Computed values

| Crystal | Symmetry | Theory | V/N [Å^3/atom] | experimental value |
|---|---|---|---|---|
| Pr$_{4}$SbO$_{4}$I | Cmmm | DFT (PBE) | 23 | - |
| Cs4Cr6S7 | P-6m2 | r²SCAN+rVV10 | 26 | - |
| URuB4 | Cmmm | DFT (PBE) | 10 | - |
| CaGd$_{2}$O$_{4}$ | Cmcm | r2SCAN meta-GGA | 15 | - |
| Mn$_{3}$Fe$_{5}$As$_{4}$ | Pm | r2SCAN meta-GGA | 15 | - |
| Hf$_{5}$TaTe$_{2}$S | Amm2 | DFT (PBE) | 20 | - |
| Ba$_{2}$CuOsO$_{6}$ | I4/mmm | r2SCAN meta-GGA | 13 | - |
| La$_{2}$Fe$_{2}$I | P6$_{3}$/mmc | DFT (PBE) | 26 | volume 26.19 Å³/atom (293 K, diffraction) |
| TbAuO2 | R-3m | r2SCAN meta-GGA | 17 | - |
| CoIBr | I4$_{1}$22 | r²SCAN+U+rVV10 | 34 | - |
| Lu$_{2}$Ru$_{3}$Si$_{5}$ | Ibam | r2SCAN meta-GGA | 16 | Lu2Ru3Si5 (P4/mnc): volume 15.69 Å³/atom (diffraction) |
| BeIF | P2$_{1}$/c | HSE06+D3 | 24 | - |
| NaFe$_{2}$PN$_{4}$ | Pmn2$_{1}$ | r2SCAN meta-GGA | 11 | - |
| PbB$_{2}$O$_{3}$F$_{2}$ | Pc | r²SCAN+rVV10 | 10 | - |
| Y$_{2}$CoN$_{3}$ | Immm | r2SCAN meta-GGA | 12 | - |
| NaScS$_{2}$ | R$\bar{3}$m | r²SCANh | 20 | - |
| K2NiBr6 | Fm-3m | r²SCAN+rVV10 | 28 | - |
| LiGd$_{2}$RuO$_{6}$ | P2$_{1}$/c | DFT (PBE) | 12 | - |
| Ba$_{3}$BeZr$_{6}$Cl$_{18}$ | R$\bar{3}$c | r²SCAN+rVV10 | 25 | - |
| Pd$_{7}$Ga$_{3}$ | C2/m | r2SCAN meta-GGA | 15 | - |
| GaTaO4 | P21212 | r2SCAN meta-GGA | 11 | - |
| TiSnSe$_{2}$S | Pnma | HSE06+D3 | 22 | - |
| Au3In2 | P-3m1 | r2SCAN meta-GGA | 21 | - |
| LaPtGa | I4$_{1}$md | r2SCAN meta-GGA | 23 | - |